Computed values

PBE0 gives KTaO3 (space group Pm-3m) (-2% biaxial strain in the (001) plane) a computed band gap of 4.24 eV. As measured, unstrained KTaO3 (Pm-3m) has a band gap of 3.5 eV (powder, diffuse reflectance).
GGA-PBE predicts that BiScO$_3$ (space group P4mm) has a computed band gap of 1.33 eV.
rSCAN predicts that ordered Hf$_{0.5}$Zr$_{0.5}$O$_2$ (space group Pc) (on the lattice of HfTiO4) has a computed band gap of 4.53 eV.
GGA-PBE gives CoGa3 (space group P42/mnm) (-1.5% uniaxial strain along [001], other dimensions held) a computed band gap of 0.00 eV. As measured, unstrained CoGa3 (tetragonal, P42/mnm) has a band gap of 0 eV (a metal, no gap).
GW (G₀W₀@PBE) predicts that AuGaBr4 (space group C2/m) has a computed band gap of 3.01 eV.
HSE06@PBE gives a 2D slab of Zr$_3$Cl$_4$F$_2$ (+0.75% uniaxial strain in its plane, at right angles to a shortest lattice vector) a computed band gap of 1.69 eV.
GFN1-xTB (tight binding) gives Ge2Si3 (space group Cm) (at 1 GPa) a computed band gap of 0.36 eV.
PBEsol0 predicts that BaHf₂O₆Sr (space group I4̄2m) (+2% (110) biaxial strain) has a computed band gap of 5.84 eV.
GGA-PBEsol gives TiMoGe$_4$ (space group P2/c) (on the lattice of TiMoSi4) a computed band gap of 0.00 eV.
GGA-PBE gives NaZnP (space group P4/nmm) (+3% uniaxial strain along [001], other dimensions held) a computed band gap of 0.81 eV.
WC predicts that ZrIr$_2$ (space group Fd$\bar{3}$m) has a computed band gap of 0.00 eV. Experiment gives it a band gap of 0 eV (Laves, a metal, no gap).
HSE06 hybrid DFT gives Ta$_2$S$_5$ (space group I4/mmm) (at 3 GPa) a computed band gap of 0.00 eV.
PBE+D3(BJ) gives a 2D slab of ordered Bi$_2$Se$_{0.5}$Te$_{2.5}$ (remark: doubtful: the k-points may have missed a band edge, or a crossing of bands) a computed band gap of 0.87 eV.
DFT-LDA predicts that Hg$_3$Zn$_2$Se$_2$Te$_3$ (space group R3m) (-2.4% uniaxial strain along [11-20]) has a computed band gap of 0.00 eV.
HSE06@PBE predicts that CdZnSeTe (space group Pm) (+1% biaxial strain in the (001) plane) has a computed band gap of 1.32 eV.
GW (G₀W₀@PBE) gives antifluorite Li2Te (space group Fm-3m) (at 1 GPa) a computed band gap of 3.73 eV.
GGA-PBE gives SrFePt (space group Imma) (+2.4% uniaxial strain along [100]) a computed band gap of 0.00 eV.
DFT-LDA predicts that NiAuSn8 (space group C222) (-1% biaxial strain in the (001) plane) has a computed band gap of 0.00 eV.
HSE06@PBE predicts that Ge$_2$OF$_2$ (space group C2/m) has a computed band gap of 4.08 eV.
HSE06 hybrid DFT gives ordered GaP$_{0.2}$As$_{0.8}$ (space group R3m) a computed band gap of 1.59 eV. Measurements on GaP0.2As0.8 (alloy, F-43m) find a band gap of 1.65 eV (300 K, direct, electroreflectance).
HSE06@PBE gives In2GaAlP4 (space group Cm) a computed band gap of 2.05 eV. In the lab, Al0.25Ga0.25In0.5P (alloy, F-43m) shows a band gap of 2.25 eV (disordered alloy, at direct-indirect crossover composition).
HSE06 hybrid DFT predicts that hexagonal diamond Si has a computed band gap of 1.28 eV. In experiments on it, the band gap is 1.2 eV (4-layer polytype, optical transmission).
DFT-LDA predicts that LaFeO$_3$ (space group Pm$\bar{3}$m) has a computed band gap of 0.00 eV.
AM05 predicts that Ta$_5$Mo$_3$ (space group R32) has a computed band gap of 0.00 eV.